formula	space group	system	experiment	theory	result
Co3FePdNi3	P4mm	-	-	PBEsol	magnetic moment 1.26 μ_B/atom
Mn<sub>3</sub>Si	P6<sub>3</sub>/mmc, hexagonal	fixed Mn<sub>3</sub>Ge cell	Mn3Si (Fm-3m): ordered moment 1.72 μB (for Mn, the larger of two Mn sites' moments, at a low temperature, by neutron diffraction, on a single crystal)	PBEsol	near-Fermi-level density of states (DOS, window half-width ≈ 0.2 eV) 1.238 states/eV per atom; spin polarization ratio near the Fermi energy 41.62 %; maximum site-projected spin moment 1.495 μB; spin-orbit-induced magnetic anisotropy energy (positive for an easy axis) -0.161 meV/atom; magnetocrystalline anisotropy energy per unit volume (positive values favor an easy axis) -2.247 MJ/m³; orbital magnetic moment μ<sub>L</sub> of the most magnetic species 0.015 μB
ordered GeTe<sub>0.5</sub>Se<sub>0.5</sub>	P4/mmm, tetragonal	uniaxially strained by +1% along [110], zero transverse strain	-	SCAN+rVV10	total energy per atom referenced to zero strain 1.061 meV/atom; uniaxial stress σ (positive in tension) 1.742 GPa
D019 Ir<sub>3</sub>W	P6<sub>3</sub>/mmc, hexagonal	strained +2.25% in shear between [11-20] and [1-100]	-	PBEsol	near-Fermi-level density of states (DOS, window half-width ≈ 0.2 eV) 0.527 states/eV per atom; total energy per atom referenced to zero strain 5.353 meV/atom; σ<sub>shear</sub> 5.287 GPa
Ca<sub>6</sub>NAsBi<sub>2</sub>	Fm-3m, cubic	-	-	PBEsol	atomic volume 27.1 Å³/atom
ZnHgCd<sub>2</sub>S<sub>4</sub>	Pm, monoclinic	-	-	r2SCAN	heat of formation -0.67 eV per atom
Nb<sub>2</sub>O<sub>5</sub>	P-1, triclinic	at p = 12 GPa	Nb2O5 (phase not stated) at ambient pressure: electron mass 3 m_e (density-of-states)	r2SCAN+D3(BJ)	CBM effective mass 1.35 m0
Ru5CoAl4	P4/mmm	-	-	PET-OMat-S (machine-learned potential)	polycrystalline shear modulus in the Voigt-Reuss-Hill approximation 94.30 GPa; E<sub>Hill</sub> 243.7 GPa; elastic stiffness coefficient c<sub>11</sub> 277.1 GPa; elastic stiffness coefficient c<sub>12</sub> 151.9 GPa; elastic stiffness coefficient c<sub>13</sub> 159.2 GPa; elastic stiffness coefficient c<sub>33</sub> 265.4 GPa